DFT results

formula	symmetry	system	method	mean atomic volume [Å³ per atom]	experiment
In2AlAsP2	P1	-	r2SCAN+rVV10	24.4	-
Ag2HfO3	P212121	-	DFT (r2SCAN)	15.1	-
SrRu2Si	P21/m	-	DFT (r2SCAN)	21.9	-
2H-tin disulfide	P-3m1	-	r2SCAN+rVV10	23.1	-
TiTl2	C2/m	-	optB86b-vdW	23.0	-
Sn2RuSe6	C2/m	-	r2SCAN+rVV10	24.2	-
Pd2SnS12	P-1	-	r2SCAN+rVV10	23.2	-
TiMo2N4	Pnnm	-	BEEF-vdW	10.6	-
Sc3GaO4	P4/mmm	-	DFT (r2SCAN)	13.5	-
La2Co4Al	P-6m2	-	DFT (r2SCAN)	17.9	-
HfVB4	Pbam	-	DFT (r2SCAN)	9.1	-
ScGe3As5	P3m1	-	r2SCAN+rVV10	22.9	-
RuTcO4	P21	-	DFT (r2SCAN)	10.5	-
CrVTe4	P2/m	-	r2SCAN+rVV10	25.5	-
Hf4Ir3Cu	Pm	-	DFT (r2SCAN)	17.7	-
FeAlSb	P4mm	-	r2SCAN+rVV10	17.9	-
TaMoO	Cmc21	-	DFT (r2SCAN)	13.9	-
Ti3Nb2Mn5	R-3m	-	DFT (r2SCAN)	15.0	-
Pd6C	C2/m	-	DFT (r2SCAN)	14.0	-
RbTlGe2Te3	C2	-	r2SCAN+rVV10	38.5	-
CoPd2H2	R-3m	-	DFT (r2SCAN)	9.2	-
Nb2Fe3Cu	P63/mmc	-	DFT (r2SCAN)	13.5	-
YCoSi2	Cmcm	-	DFT (r2SCAN)	16.1	-
tin(II) chloride phosphate	P21	-	r2SCAN+rVV10	17.9	Sn2(PO4)Cl (Ama2): volume 17.37 Å³/atom (diffraction)
NiPd5	P4/mmm	-	DFT (r2SCAN)	14.3	-
Ti2Fe2GaC3	P63/mmc	-	DFT (PBEsol)	10.1	-
Ni5SiB2	I4/mcm	-	DFT (r2SCAN)	9.3	-
LuBiSnO6	Pna21	-	r2SCAN+rVV10	12.6	-
Mg2Ga2PN5	Pc	-	r2SCAN+rVV10	11.0	-
Zn4HfN4	C2/m	no spin	DFT (r2SCAN)	12.4	-
Li4NiCuN2	P-3m1	-	DFT (r2SCAN)	10.7	-
GaSnTaS5	P-3	-	r2SCAN+rVV10	21.6	-